Calculated properties

Ge2W in I4/mmm / HISS / calculated electronic band gap: 0.0 eV
Ga6Ir2CeLa in Amm2, +2% biaxial strain parallel to (001) / r²SCAN+SOC / calculated electronic band gap: 0.0 eV
ScAsSe3 in P2_1/m / HSE06 / calculated electronic band gap: 1.3 eV
In4N3As in P3m1, uniaxially strained by -3.6% along [0001], zero transverse strain / HSE06 / calculated electronic band gap: 0.0 eV
CaZn3Al in I4mm, at 2 GPa / PBEsol+D3(BJ) / calculated electronic band gap: 0.0 eV
K3SbSe3 in R3m / MS2 / calculated electronic band gap: 2.3 eV
AlRh2Cu in Fm-3m / HSE06 / calculated electronic band gap: 0.0 eV
AlTi2Sb3 in P-4m2 / PBEsol+DMFT / calculated electronic band gap: 0.0 eV
beta-PbO / rVV10 / calculated electronic band gap: 1.8 eV [expt.: band gap = 2.8 eV (massicot (β), approximate value)]
AlAuCs2H6 in Cm, lattice fixed to that of Cs2AuGaH6 / DD-RSH-CAM / calculated electronic band gap: 5.8 eV
TiCa2O4 in Pbam / HSE06 / calculated electronic band gap: 4.3 eV
WCaO4 in I4_1/a / r²SCANh / calculated electronic band gap: 5.4 eV
WYN3 in Pm, biaxially strained by +2.4% in the (001) plane, cell otherwise fixed / B1WC / calculated electronic band gap: 2.2 eV
Mg3BaSe4 in P6_3/mmc / r²SCAN / calculated electronic band gap: 2.0 eV
scheelite-type ScVO4 in I41/a, -0.75% biaxial strain in the (001) plane / GW (G0W0 from r²SCAN) / calculated electronic band gap: 4.1 eV [expt.: unstrained ScVO4 (I41/amd): optical gap = 3.49 eV (77 K, lowest band of the luminescence excitation spectrum)]
InCdTlCl6 in P312 / DD-r²SCANH / calculated electronic band gap: 6.0 eV
Mg3BeTe4 in Cm / HSE06 / calculated electronic band gap: 3.1 eV
WMoSiGe3 in Cm / optB88-vdW / calculated electronic band gap: 0.0 eV
Ag2SrBaS2Se in Cm / HSE06 / calculated electronic band gap: 1.9 eV
Ga5P2AsSb2 in R3m, on the lattice of In5P2AsSb2 / r²SCAN / calculated electronic band gap: 0.0 eV
WMoRu2 in Cmmm / HSE06 / calculated electronic band gap: 0.0 eV
Pd3NbMg2 in P4/mmm, +1% biaxial strain parallel to (100) / r²SCAN+rVV10 / calculated electronic band gap: 0.0 eV
Al4In2P3As3 in P3m1 / HISS+SOC / calculated electronic band gap: 1.5 eV
GaZnY in P6_3mc, pressure: 12 GPa / HSE06 / calculated electronic band gap: 0.0 eV